BiBa3KO6 (space group R-3c) / HSE06 / calculated minimum direct band gap: 3.36 eV / calculated band gap including spin-orbit coupling: 3.29 eV / calculated lowest direct energy gap with spin–orbit effects: 3.38 eV
Ti3FeBi5O15 (space group P2_1) / HSE06 / calculated minimum direct band gap: 3.45 eV / calculated band gap including spin-orbit coupling: 3.28 eV; vs experiment: Ti3FeBi5O15 (Aurivillius, Cmc21): band gap = 2.1 eV (nanostructured, hydrothermal); Ti3FeBi5O15 (Aurivillius, Cmc21): optical gap = 3.3 eV (direct allowed transition, polycrystalline film, approximate)
Cu3EuPb2Sr2O8 (space group P4/mmm) / r2SCAN+U / calculated minimum direct band gap: 0.21 eV / calculated band gap including spin-orbit coupling: 0.15 eV
C2H6BaN8O4 (space group C2/c) / r2SCAN+rVV10 / calculated minimum direct band gap: 4.11 eV
MnCoKCl5 (space group C2/c) / r2SCAN+U+rVV10 / calculated minimum direct band gap: 3.19 eV
MoGdSr2O6 (space group P2_1/c) / HSE06 / calculated minimum direct band gap: 1.65 eV
C20H14Te2 (space group C2/c) / HSE06 / calculated minimum direct band gap: 3.27 eV / calculated band gap including spin-orbit coupling: 3.23 eV / calculated lowest direct energy gap with spin–orbit effects: 3.23 eV
C9H9BN6O3 (space group P6_3/m) / HSE06 / calculated minimum direct band gap: 4.49 eV / calculated band gap including spin-orbit coupling: 4.49 eV
C15H16F3NO4 (space group P-1) / HSE06 / calculated minimum direct band gap: 3.45 eV / calculated band gap including spin-orbit coupling: 3.43 eV
Cr2AgKO7 (space group Pnma) / HSE06 / calculated minimum direct band gap: 2.49 eV / calculated band gap including spin-orbit coupling: 2.47 eV
TiCs2OF4 (space group Cmcm) / HSE06 / calculated minimum direct band gap: 6.53 eV / calculated band gap including spin-orbit coupling: 6.52 eV
IrLaSe3 (space group Pnma) / HSE06 / calculated minimum direct band gap: 1.02 eV / calculated band gap including spin-orbit coupling: 0.97 eV / calculated lowest direct energy gap with spin–orbit effects: 0.97 eV
Ho5FrS8 (space group C2/m) / HSE06 (remark: 4f levels left out) / calculated minimum direct band gap: 3.16 eV / calculated band gap including spin-orbit coupling: 2.95 eV / calculated lowest direct energy gap with spin–orbit effects: 3.12 eV
RbLi2NbS4 (space group I-42m) / HSE06 / calculated minimum direct band gap: 3.07 eV / calculated band gap including spin-orbit coupling: 3.06 eV
alpha-silicon nitride / HSE06 / calculated minimum direct band gap: 6.20 eV / calculated band gap including spin-orbit coupling: 6.14 eV; vs experiment: optical gap = 5.6 eV (powder, diffuse reflectance edge)
Bi3Ca2Ba2 (space group C2/m) / r2SCAN+rVV10 / calculated minimum direct band gap: 0.74 eV / calculated band gap including spin-orbit coupling: 0.44 eV